DFT results

Cs2Zn2Cl3Br3 (P-6m2) (-1.2% biaxial strain in the (10-10) plane) was studied in PBE0@PBE, where its calculated bandgap equals 5.5 eV.

Within r2SCAN meta-GGA, Ga₄MnBaO₈ (Imm2, No. 44) is found to have a magnetization M of 0.4 Bohr magnetons per atom.

Within rVV10, TiSi₃C₃Sn (P3m1, No. 156) is found to have a density of 4.358 g/cm^3, a mean distance to the closest neighbouring atom of 2.044 Å, a lattice parameter a of 3.122 Å, a c of 12.95 Å and an average Ti-site bond length (first coordination sphere) of 2.699 Å.

NiPtGeSi (Pm, No. 6) (-1.2% equibiaxial strain in (001)) was studied in DFT (PBE), where its density of electronic states g(E) within roughly 0.2 eV on either side of the Fermi level equals 0.376 states/eV per atom, its E_strained − E_unstrained equals 3.128 meV atom⁻¹ and its mean biaxial stress (tension positive) equals -2.859 GPa.

fluorite CdF2 (Fm-3m) (at 3 GPa) was studied in GLLB-SC, where its calculated bandgap equals 6.3 eV. Experiment gives CdF2 (cubic fluorite, Fm-3m) at ambient pressure a band gap of 8.0 eV.

Within DFT-LDA, Ni₅Zr₃Si₈ (Pmm2, No. 25) (under 2 GPa pressure) is found to have a density of electronic states g(E) within roughly 0.4 eV on either side of the Fermi level of 0.488 states/eV per atom.

Within DFT (PBE), Si₃C (P4̄m2, No. 115) is found to have a density of 2.674 g/cm^3, a mean distance to the closest neighbouring atom of 2.072 Å, a lattice parameter a of 3.445 Å, a c of 5.036 Å and a mean C-site bond distance (CN = 4) of 2.001 Å.

CsBr (P6₃/mmc, No. 194) was studied in DFT (PBE), where its ΔH_f equals -1.8 eV/atom. In experiments on CsBr (CsCl type, Pm-3m), the formation enthalpy is -94.3 kcal/mol, or -2.04 eV/atom (298 K).

Within DFT (PBE), cubic SrSnO3 (Pm-3m) is found to have an isotropic Poisson ratio (VRH) of 0.243, a polycrystalline longitudinal sound velocity of 6.561 km s⁻¹, a transverse sound velocity v_t of the polycrystalline aggregate of 3.822 km s⁻¹ and an elastic-constant Debye temperature T_D of 526.3 K.

Ti₂NbHfO₈ (Pmmm, No. 47) (+1% equibiaxial strain in (001)) was studied in r2SCAN meta-GGA, where its density of electronic states g(E) within roughly 0.4 eV on either side of the Fermi level equals 0.407 states/eV per atom, its E_strained − E_unstrained equals 3.746 meV atom⁻¹ and its mean biaxial stress (tension positive) equals 5.534 GPa.

Within PET-OMat-S (machine-learned potential), Al₂RhCo (P4/mmm, No. 123) is found to have a V/N of 13 Å^3/atom.

SnAl₂Ga₂O₈ (C2/m, No. 12) (uniaxially strained by +3% along [001], zero transverse strain) was studied in DFT (PBE), where its calculated bandgap equals 2.2 eV.

Within PET-OMAD-S (machine-learned potential), NbTaC₂ (P6̄m2, No. 187) is found to have a bulk modulus of 300 GPa.

Within DFT-LDA, Al₅Ti₃ (Pmmm, No. 47) (uniaxially strained by +2% along [100], zero transverse strain) is found to have a density of electronic states g(E) within roughly 0.2 eV on either side of the Fermi level of 0.599 states/eV per atom.

Within DFT (PBE), ZrAg3B2 (P6/mmm) (on the lattice of ZrCo3B2) is found to have a mean distance to the closest neighbouring atom of 2.191 Å and a mean Ag-site bond distance (CN = 4) of 2.067 Å.

Within PW91, BaSrMgReO6 (F-43m) (+1.5% uniaxial strain along [001], other dimensions held) is found to have a magnetization M of 0.1 Bohr magnetons per atom.

Within WC, GeSi₃O₈ (C2, No. 5) (remark: doubtful: it includes the strain energy of another functional's geometry) is found to have a ΔH_f of -2.5 eV/atom.

Sn3Zr2TiO9 (Amm2) was studied in r2SCAN+rVV10, where its calculated E_g (direct) equals 2.570 eV.

Within PET-OMat-S (machine-learned potential), YMg₄Ca (P6̄m2, No. 187) (-0.8% equibiaxial strain in (0001)) is found to have a V/N of 27 Å^3/atom.

Within r2SCAN meta-GGA, cubic VCaO₃ (Pm3̄m, No. 221) (under 3 GPa pressure) is found to have a V/N of 11 Å^3/atom.

Within DFT (PBE), MoCs₂Cl₃Br₃ (R3m, No. 160) is found to have a density of electronic states g(E) within roughly 0.2 eV on either side of the Fermi level of 0.745 states/eV per atom, a spin polarization ratio near the Fermi energy of 100 % and a maximum spin magnetic moment on a single atom of 1.675 μ_B.

Within GW (G0W0@PBE), Ga₂BiLaO₆ (R3, No. 146) is found to have a calculated bandgap of 4.3 eV.

Within PET-OMAD-S (machine-learned potential), BiSbO₄ (P4̄m2, No. 115) (under 15 GPa pressure) is found to have a V/N of 12 Å^3/atom. Experiment gives BiSbO4 (C2/c) at ambient pressure a volume of 12.86 Å³/atom (293 K, diffraction).

Within DFT (PBEsol), CdCu2O3 (P3m1) (+1.6% biaxial strain in the (0001) plane, other dimensions held) is found to have a calculated bandgap of 0.0 eV.

A nanosheet of Ga₂TeSe was studied in DFT (PBEsol), where its calculated bandgap equals 1.3 eV.

Within DFT (PBE), ZrTi₂N₃ (P3̄m1, No. 164) is found to have a ΔH_f of -1.6 eV/atom.

HfTi₂CN₂ (P3m1, No. 156) was studied in DFT (PBEsol), where its ΔH_f equals -1.6 eV/atom.

Within DFT (PBE), PbAu₂S₃ (Cc, No. 9) is found to have a harmonic average of the effective mass of holes over crystal directions of 0.394 m₀.

Within DFT (PBE), FeNaRb₂F₆ (Fm3̄m, No. 225) is found to have a calculated bandgap of 1.6 eV.

gray tin (Sn) was studied in PET-MAD-S 1.6 (machine-learned potential), where its relative energy ΔE (β-Sn structure = 0) equals -132.8 meV atom⁻¹.

Sn₃S₅Se (P3m1, No. 156) (-2.25% equibiaxial strain in (0001)) was studied in r2SCAN+D3(BJ), where its harmonic average of the effective mass of holes over crystal directions equals 0.504 m₀.

Sn2CdO3 (Cmme) was studied in DFT-LDA, where its V/N equals 16 Å^3/atom.